Computed values

C4O2S4 [P21/c] was studied in rVV10, where its volume equals 16.5 Å³/atom. In experiments on it, the volume is 17.27 Å³/atom (293 K, diffraction).
Within PET-OMAD-S (machine-learned potential), Hf5VC6 (hafnium vanadium carbide) [C2/m] is found to have a volume of 11.6 Å³/atom.
Within LDA+SOC, CsKCa2P2 [P4mm] is found to have a volume of 30.6 Å³/atom.
Within GAM, ordered HgS0.25Te0.75 [P-43m] (+1.5% biaxial strain parallel to (001)) is found to have a volume of 36.9 Å³/atom.
Within DFT-r2SCAN, intermetallic Ti3Cu2In3 [P-62m] (+1.6% biaxial strain parallel to (0001)) (remark: doubtful) is found to have a volume of 17.5 Å³/atom.
intermetallic Zr2V3Cu [R-3m] was studied in GAM, where its volume equals 16.6 Å³/atom.
intermetallic Fe3Rh2PtNi2 [Cm] was studied in DFT-r2SCAN, where its volume equals 12.8 Å³/atom.
PdTeSe [Pmn21] was studied in DFT-PBEsol, where its volume equals 22.5 Å³/atom.
Within DFT-HSE06, Pd2AlSi (palladium aluminum silicide) [P21/c] is found to have a volume of 14.9 Å³/atom.
Within DFT-PBEsol, CuAlGaTe4 (copper aluminum gallium telluride) [P222] is found to have a volume of 28.5 Å³/atom.
rutile magnesium difluoride (+2% biaxial strain parallel to (110)) was studied in DFT (LDA), where its volume equals 11.1 Å³/atom. Experiment gives unstrained MgF2 (P42/mnm) a volume of 10.87 Å³/atom (diffraction).
CaLaNi4As4 [P4/mmm] was studied in DFT-PBEsol, where its volume equals 16.4 Å³/atom.
Within MACE-MPA-0 (machine-learned potential), Mn2GeSe4 [I-42m] (-2.4% uniaxial strain along [001]) is found to have a volume of 26.4 Å³/atom. In experiments on unstrained Mn2GeSe4 (Pnma), the volume is 23.35 Å³/atom (diffraction).
intermetallic Pt2Ni3 [Immm] was studied in PET-OMat-S (machine-learned potential), where its volume equals 12.9 Å³/atom.
Within r2SCAN+D3(BJ), C6H2Br2N2O [P212121] (pressurized to 4 GPa) is found to have a volume of 11.7 Å³/atom. When C6H2Br2N2O (P212121) at ambient pressure is measured, the volume is 13.87 Å³/atom (200 K, diffraction).
Sc5P4S [I4/mmm] was studied in PET-OMat-S (machine-learned potential), where its volume equals 18.6 Å³/atom.
intermetallic W2IrAg [Pmm2] (pressurized to 4 GPa) was studied in DFT-r2SCAN, where its volume equals 15.2 Å³/atom.
intermetallic GdHgGa [P63/mmc] was studied in SevenNet-l3i5 (machine-learned potential), where its volume equals 23.1 Å³/atom.
intermetallic Ni3Co [P63/mmc] (-2.4% biaxial strain parallel to (0001)) was studied in PET-OMat-S (machine-learned potential), where its volume equals 10.4 Å³/atom.
fcc wolfram was studied in PET-OMat-S (machine-learned potential), where its volume equals 16.5 Å³/atom. When W (Im-3m) is measured, the volume is 15.85 Å³/atom (diffraction).
Within DFT-PBEsol, Sc3Se2S2 [C2/m] (uniaxial strain ε = -1% along [010]) is found to have a volume of 21.4 Å³/atom.
Within HSE06+D3, C6H8N10O10 [P-1] (+0.5% biaxial strain in the (001) plane) is found to have a volume of 10.1 Å³/atom. As measured, unstrained C6H8N10O10 (P-1) has a volume of 10.11 Å³/atom (173 K, diffraction).
Ca2SmIr [Cmcm] was studied in HSE03, where its volume equals 31.3 Å³/atom.
Within DFT-HSE06, Ag3AsS4 (silver tetrathioarsenate) [Pmn21] is found to have a volume of 23.0 Å³/atom. Measurements on Ag3AsS4 (Pmn21) find a volume of 22.33 Å³/atom (diffraction).
Within DFT-r2SCAN, UPd2Ge2 (uranium palladium germanide) [I4/mmm] (remark: not the ground state; doubtful) is found to have a volume of 18.5 Å³/atom.
SnSi2O6 [C222] (at 5 GPa) was studied in DFT-PBEsol, where its volume equals 15.2 Å³/atom.
Within PET-OMAD-S (machine-learned potential), LaTaO4 [Pbca] (-1.2% biaxial strain in the (001) plane) (remark: doubtful) is found to have a volume of 13.9 Å³/atom. Experiment gives unstrained LaTaO4 (Pbca) a volume of 13.66 Å³/atom (diffraction).
Within rev-vdW-DF2, O (oxygen) [C2/m] is found to have a volume of 11.9 Å³/atom.
Within r2SCAN+D3(BJ), monoclinic CBr4 [C2/c] (at 4 GPa) is found to have a volume of 23.9 Å³/atom. In the lab, CBr4 (C2/c) at ambient pressure shows a volume of 31.88 Å³/atom (diffraction).
Cd2HfTiO6 [R3] (+1.5% uniaxial strain along [0001]) was studied in PET-OMat-S (machine-learned potential), where its volume equals 13.0 Å³/atom.
Mo2SSe2Te [P3m1] was studied in rev-vdW-DF2, where its volume equals 20.9 Å³/atom.
Within DFT-r2SCAN, intermetallic Pt3Mg7 [Im-3m] is found to have a volume of 19.6 Å³/atom.